trigonal Te in P3221 | PET-OMat-S (machine-learned potential) | V/N: 35.2 Å^3/atom [experimental value: volume 34.00 Å³/atom (diffraction)]
CdNiCl4 in C2/m, +2.4% uniaxial strain along [010] | rVV10 | V/N: 22.7 Å^3/atom
SnMgO2 in P4/nmm | PBE+D3(BJ) | E_form: -1.89 eV per atom
MoSSe, sheet, +3% biaxial strain in its plane | vdW-DF-cx (remark: doubtful) | CBM depth below vacuum: 4.18 eV
cubic HfTa3C4 in Pm-3m, at 7.5 GPa | PET-OMAD-S (machine-learned potential) | wavenumber of the lowest-lying optical phonon at the Brillouin zone centre (negative if imaginary): 123.9 cm^-1
tetragonal Ni2AlO4 in I41/amd | PET-OMat-S (machine-learned potential) (remark: not the ground state; doubtful) | V/N: 9.8 Å^3/atom
Zr3GeO8 in C2/m | vdW-DF2 | transverse wave speed c_T in a polycrystalline solid: 4.156 km s⁻¹ | θ_D from elastic constants: 587.2 K
2H-PbI2, -0.75% biaxial strain in the (0001) plane | PBE+D3(BJ) | lattice parameter along the a axis: 4.524 Å | lattice parameter c: 7.026 Å | density ρ: 6.146 g/cc | mean distance to the closest neighbouring atom: 3.235 Å | shortest Pb–neighbor distance in the first coordination shell: 3.235 Å | distance from lead to the furthest atom in its first coordination sphere: 3.235 Å [experimental value: unstrained PbI2 (P-3m1): a = 4.54 Å, density 6.2 g/cm³ (300 K)]
cubic MgLiBi in F-43m | GGA-PBEsol | E_form: -0.29 eV per atom
tetragonal Ba2NbSnO6 in P4/mmm, at 15 GPa | r²SCAN | average DOS within approximately ±0.2 eV of the Fermi level: 0.332 states/eV per atom
trigonal CdZnO2 in P3m1, +1% uniaxial strain along [0001] | GGA-PBEsol | V/N: 13.9 Å^3/atom
cubic Co21B6Sb2 in Fm-3m | GGA-PBE | magnetic moment per atom: 0.64 μ_B/atom
rhombohedral VAl3O6 in R3, -1% biaxial strain in the (0001) plane | GGA-PBE | perpendicular strain ε_⊥ along the (0001) normal: 0.641 %
hcp Mg in P63/mmc | GGA-PBEsol | lattice parameter along the a axis: 3.175 Å | lattice parameter c: 5.153 Å | density ρ: 1.794 g/cc | mean distance to the closest neighbouring atom: 3.162 Å [experimental value: a = 3.202 Å (hexagonal), density 1.8 g/cm³]
orthorhombic Fe3Co in Cmmm, +3% uniaxial strain along [010], other dimensions held | SevenNet-l3i5 (machine-learned potential) | elastic strain energy: 6.224 meV per atom | uniaxial tensile stress (negative in compression): 6.095 GPa
Pb3HfTi2Se9 in Cmmm | GGA-PBEsol | E_form: -0.65 eV per atom
YSc2Al2N5 in R3m, -3% biaxial strain in the (0001) plane | GGA-PBEsol (remark: doubtful: the gap is so narrow that the bands may be crossed or inverted) | theoretical direct band gap: 0.689 eV
tetragonal NaBiHf2O6 in P4mm | r²SCAN | V/N: 13.9 Å^3/atom
WSSe, sheet, -1% biaxial strain in its plane | SevenNet-0 (machine-learned potential) | wavenumber of the lowest-lying optical phonon at the Brillouin zone centre (negative if imaginary): 131.8 cm^-1
rhombohedral SnSi4C5 in R3m, -2.4% uniaxial strain along [1-100], other dimensions held | GGA-PBEsol | mean distance to the closest neighbouring atom: 1.891 Å | shortest Sn–neighbor distance in the first coordination shell: 2.040 Å | distance from tin to the furthest atom in its first coordination sphere: 2.182 Å
Se in P3121, +3% biaxial strain in the (0001) plane | PBE+D3(BJ) | V/N: 25.6 Å^3/atom [experimental value: unstrained Se (P3121): volume 27.26 Å³/atom (diffraction)]
wurtzite GaSb in P63mc | MACE-MPA-0 (machine-learned potential) | V/N: 29.7 Å^3/atom
tetragonal LaAlO3 in I4/mcm, +1% uniaxial strain along [001] | GGA-PBE | lattice parameter along the a axis: 5.367 Å | lattice parameter c: 7.739 Å | density ρ: 6.374 g/cc | mean distance to the closest neighbouring atom: 2.043 Å | shortest La–neighbor distance in the first coordination shell: 2.537 Å | distance from lanthanum to the furthest atom in its first coordination sphere: 2.895 Å [experimental value: unstrained LaAlO3 (rhombohedral perovskite, R-3c): density 6.51 g/cm³]
BeAl in P-6m2, at 8 GPa | LAK | V/N: 11.8 Å^3/atom
marcasite-type RuP2 | GGA-PBEsol | theoretical band-gap energy: 0.47 eV [experimental value: optical gap 1.0 eV (298 K, approximate, sintered sample, diffuse reflectance)]
L10 NiFe, +1% biaxial strain in the (001) plane | GGA-PBE | lattice parameter along the a axis: 2.540 Å | lattice parameter c: 3.541 Å | density ρ: 8.328 g/cc | mean distance to the closest neighbouring atom: 2.522 Å | shortest Ni–neighbor distance in the first coordination shell: 2.522 Å | distance from nickel to the furthest atom in its first coordination sphere: 2.540 Å [experimental value: unstrained NiFe (tetrataenite, P4/mmm): density 8.275 g/cm³ (calculated from cell); unstrained NiFe (tetrataenite, tetraauricupride type, P4/mmm): a = 2.533, c = 3.582 Å (primitive tetragonal cell, Z=1)]
orthorhombic Fe3CoPt4Mn4 in Pmm2 | PET-OMat-S (machine-learned potential) | wavenumber of the lowest-lying optical phonon at the Brillouin zone centre (negative if imaginary): 63.89 cm^-1
cubic LiMgIn2 in F-43m, at 1.5 GPa | GGA-PBEsol | V/N: 21.1 Å^3/atom
orthorhombic CrGaS2Cl2 in Pmm2 | DFT-LDA | largest on-site spin moment: 2.671 Bohr magnetons
hexagonal CdSiTe2 in P-6m2 | GGA-PBE (remark: doubtful) | average DOS within approximately ±0.2 eV of the Fermi level: 0.208 states/eV per atom
InBi in P4/nmm | DFT-LDA | average DOS within approximately ±0.2 eV of the Fermi level: 0.261 states/eV per atom
tetragonal HfGeSi2O8 in I-4m2, -3% biaxial strain in the (001) plane, other dimensions held | LAK | electron effective mass m*: 0.44 m_e